| compound | space group | system | functional | volume per atom [Å³ per atom] | observed |
|---|---|---|---|---|---|
| NbMoSe4 | P-6m2 | - | PBE+D3(BJ) | 20.4 | - |
| ZrNi | Pm-3m | - | CHGNet 0.3.0 (machine-learned potential) | 16.5 | ZrNi (Cmcm): volume = 16.65 Å³/atom (diffraction) |
| trigonal SnSi₅C₆ | #156 | under biaxial strain of -1.6% in the (0001) plane | PBE+D3 | 11.0 | - |
| monoclinic MoFeAl₆ | #12 | under biaxial strain of -2.4% in the (100) plane | PBEsol | 13.7 | - |
| cubic IrInAs | #216 | - | PET-MAD-S 1.6 (machine-learned potential) | 19.6 | - |
| KNaBi2Hf4O12 | Pmm2 | +1% biaxial strain in the (100) plane | PBEsol | 14.0 | - |
| trigonal mercury sulfide | #152 | - | SevenNet-l3i5 (machine-learned potential) | 22.1 | volume = 23.55 Å³/atom (diffraction) |
| hexagonal YNi₅ | #191 | - | PBEsol | 13.0 | volume = 13.58 Å³/atom (diffraction) |
| LaCu2 | P6/mmm | - | MS2 | 20.2 | volume = 20.81 Å³/atom (diffraction) |
| monoclinic Hf₂NbTi₃C₆ | #12 | under biaxial strain of -2.4% in the (001) plane | r2SCAN | 10.7 | - |
| Ge2Sb2S5 | Cm | - | r2SCAN | 24.0 | - |
| LiNbO2 | P63/mmc | - | PBE | 9.7 | volume = 9.66 Å³/atom (diffraction) |